Computed values

| compound | symmetry | system | method | cell volume per atom [Å³ per atom] | lab value |
|---|---|---|---|---|---|
| Ba4PoTe3 | Pm-3m | - | r²SCAN | 45 | - |
| lithium hexachlorozirconate (Li2ZrCl6) | R-3 | - | SevenNet-l3i5+D3(BJ) (machine-learned potential) | 22 | - |
| LuZr2NbO8 | I-4 | - | SevenNet-0+D3(BJ) (machine-learned potential) | 12 | - |
| delafossite CuAlO2 | R-3m | +1.5% biaxial strain in the (10-10) plane | PET-OMat-S (machine-learned potential) | 10 | unstrained CuAlO2 (R-3m): volume = 10.04 Å³/atom (diffraction) |
| ordered AlAs0.25P0.75 | Pmm2 | - | GGA-PBEsol | 21 | - |
| 6H-SiC | P63mc | +1% biaxial strain in the (11-20) plane | GFN1-xTB (tight binding) | 11 | unstrained SiC (6-layer polytype, P63mc): volume = 10.36 Å³/atom (diffraction) |
| MgLaCu2Al | I-4m2 | - | GGA-PBEsol | 19 | - |
| Au2HgGeTe4 | I-42m | uniaxial strain ε = +0.5% along [100] | GGA-PBEsol | 31 | - |
| LaSc2H3At6 | Cm | - | PET-MAD-S 1.6+D3(BJ) (machine-learned potential) | 27 | - |
| CuSnSb | Pmn2_1 | - | r2SCAN+rVV10 | 22 | - |
| TaRu5Si4 | P4/mmm | +0.75% biaxial strain in the (110) plane | HSE | 13 | - |
| Ti2V3 | Fmmm | - | r²SCAN | 15 | - |